SnPbSr2O6 (I4/m); SevenNet-0 (machine-learned potential); lowest optical phonon frequency at Γ (imaginary shown as negative) -108.8 cm-1
NbGaO4 (I-4m2); DFT-PBE; cell volume per atom 12.8 Å³ per atom [expt.: NbGaO4 (C2): volume = 12.59 Å³/atom (diffraction)]
In2PAs (P3m1); PBEsol0; theoretical bandgap 1.33 eV
ZrHf2GeO8 (Amm2); DFT-PBE; theoretical lowest direct band-gap energy E_dir 2.606 eV
AlFeLa2O6 (P4/mmm); DFT-PBEsol; cell volume per atom 10.8 Å³ per atom
4H-GeC (P63mc), -2% biaxial strain in the (0001) plane; SCAN; effective mass of electrons 0.34 m0
Nb2LaKO6 (P4/mmm); SevenNet-l3i5 (machine-learned potential); GH 66.37 GPa; modulus of elasticity (Hill average) 175.8 GPa; ν_VRH 0.325; longitudinal acoustic velocity (polycrystalline average) 6.754 km s⁻¹; isotropic aggregate VS 3.442 km s⁻¹; Debye temperature derived from elastic moduli 480.7 K
WZnO4, ultrathin sheet, +2% biaxial strain in its plane; DFT-PBEsol; average nearest-neighbor distance ⟨dNN⟩ 1.864 Å; thickness between the outermost atoms 4.321 Å; minimum first-shell distance around Zn 1.979 Å; longest Zn bond length in the first coordination shell 2.003 Å
ordered In0.5Ga0.5Te (P63mc); r2SCAN+rVV10 (remark: without LO-TO splitting); highest optical phonon frequency at Γ 250 cm-1
WNb (Cmmm), at 9 GPa; DFT-PBEsol; cell volume per atom 15.9 Å³ per atom
ordered Hf0.5Zr0.5NbO4 (P-4m2); SevenNet-0 (machine-learned potential); GH 40.88 GPa; modulus of elasticity (Hill average) 112.1 GPa; elastic modulus C11 264.4 GPa; elastic modulus C12 189.3 GPa; elastic modulus C13 66.20 GPa; elastic modulus C33 196.3 GPa
TaLiO3 (Pnma); MACE-MPA-0 (machine-learned potential); formation enthalpy -2.77 eV/atom [expt.: TaLiO3 (hexagonal, R3c): formation enthalpy = -1419.2 kJ/mol (298 K)]
HfZrGe2O8 (Cm), on the lattice of HfZrTi2O8; DFT-PBE (remark: doubtful); hole conductivity effective mass (directional harmonic mean) 4.342 m0
SnTi2PbS6 (P4/mmm); SevenNet-l3i5 (machine-learned potential); formation enthalpy -0.75 eV/atom
BiSbS3 (C2/m); DFT (LDA); cell volume per atom 22.8 Å³ per atom
Nb2Se3 (P21/m); DFT-r2SCAN; minimum first-shell distance around Nb 2.515 Å; longest Nb bond length in the first coordination shell 3.033 Å